elemental nitrogen (N) (Cmcm), at 4.5 GPa | rev-vdW-DF2 | theoretical bandgap 5.9 eV [experimental value: N2 (Pa-3): optical gap 8.5 eV (film, 6 K, VUV absorption)]
wadsleyite (Mg2SiO4) (Imma), at 20 GPa | rigid-ion Morse (force field) | volume per atom 9 Å3/atom [experimental value: Mg2SiO4 (Imma) at ambient pressure: volume 9.62 Å³/atom (diffraction)]
Ba₂Li₆In (P3̄m1), +1.5% uniaxial strain along [0001] | HSE | theoretical bandgap 0.0 eV
NbV₇B₈ (C2), +1% biaxial strain in the (001) plane | GGA-PBEsol | near-Fermi-level density of states (DOS, window half-width ≈ 0.4 eV) 0.364 states/eV per atom | strain energy per atom 4.078 meV/atom | average in-plane stress (σxx + σyy)/2 (tensile > 0) 6.909 GPa
Ta₄CoFe₃ (P4/mmm) | r²SCAN | theoretical bandgap 0.0 eV
HfZrMoSe₆ (P312) | r2SCAN+rVV10 | net magnetization 0.2 μB/atom
Nb2CN (P-3m1), +1.5% biaxial strain in the (10-10) plane | r²SCAN | length of lattice vector c 16.68 Å | density ρ 7.881 g/cm^3 | ⟨dNN⟩ 2.203 Å | d_min(C–first shell) 2.170 Å | d_max from C to its first coordination shell 2.267 Å | strain perpendicular to the (101̄0) plane -0.908 %
NaSbO3 (Cmcm), -2% uniaxial strain along [010] | optB88-vdW | electron effective mass 0.45 m₀
LiScRhPt (F-43m), on the lattice of MgScRhPt | r²SCAN | ⟨dNN⟩ 2.750 Å | mean Li-site bond distance (CN = 8) 2.750 Å
Ta2Pt2AlIn (P-4m2) | DFT-LDA | elastic modulus C33 276.9 GPa | elastic modulus C44 92.98 GPa | ν_VRH 0.317 | polycrystalline longitudinal elastic wave velocity vl 4.739 km s⁻¹ | polycrystalline transverse sound velocity 2.455 km s⁻¹ | Debye temperature derived from elastic moduli 309.1 K
CoPtMn₂ (I4̄m2) | GGA-PBEsol (remark: doubtful: it relaxed to a cell whose proportions differ from the given one's by over 8%) | formation enthalpy -0.2 eV/atom
RhCu₃Al₆ (P3m1) | GGA-PBEsol | volume per atom 15 Å3/atom
Ta₂MoPt (P4/mmm) | GGA-PBEsol (remark: without LO-TO splitting) | highest-frequency Γ mode without LO–TO splitting 233 cm-1
W₅SiN₆ (P3m1) | MACE-MPA-0 (machine-learned potential) | elastic modulus C44 74.20 GPa | ν_VRH 0.329 | polycrystalline longitudinal elastic wave velocity vl 5.405 km s⁻¹ | polycrystalline transverse sound velocity 2.731 km s⁻¹ | Debye temperature derived from elastic moduli 403.9 K
Sn₂MnTe₂F₂ (P4̄m2) | GGA-PBEsol (remark: doubtful: the gap is so narrow that the bands may be inverted) | directional harmonic mean hole mass ⟨1/mh*⟩⁻¹ 0.611 m₀
CdHg₃MgSe₅ (Imm2) | r2SCAN+D4 | lowest photon energy hν with α ≥ 10 μm⁻¹ 2.001 eV | 589 nm reflectivity 27.50 % | 589 nm refractive index 3.092 | Im(ñ) at 589 nm 0.560 | 193 nm refractive index 1.974 | Im(ñ) at 193 nm 1.495